Computed values

1. filled skutterudite CeFe4P12 [Im-3, No. 204]: r2SCAN+rVV10 formation energy -0.6 eV atom⁻¹
2. TmZn [Pm-3m, No. 221]: LAK bulk modulus B_0 69 GPa [experiment: bulk modulus 70.7 GPa (300 K)]
3. B2 ScAg [Pm-3m]: r2SCAN+rVV10 formation energy -0.3 eV atom⁻¹ [experiment: formation enthalpy -52.5 kJ/mol]
4. GdPt2 [Fd-3m, No. 227]: MACE-MPA-0 (a learned potential that was trained on PBE), at its own relaxed structure and not DFT's atomic volume 19 Å^3/atom [experiment: volume 18.54 Å³/atom (diffraction)]
5. B2 ZrIr: r2SCAN+D4 lattice parameter a 3.285 Å [experiment: a = 3.318 Å (diffraction)]
6. B1 common salt: DFT (r2SCAN) atomisation energy per atom 3.28 eV atom⁻¹ [experiment: cohesive energy 642 kJ/mol, or 3.33 eV per atom (heats of formation)]
7. L12 LuPt3: r2SCAN+rVV10 magnetization M 0.0 μB per atom
8. Nb (columbium) [Im-3m, No. 229]: DFT (r2SCAN) atomic volume 18 Å^3/atom [experiment: volume 18.56 Å³/atom (diffraction)]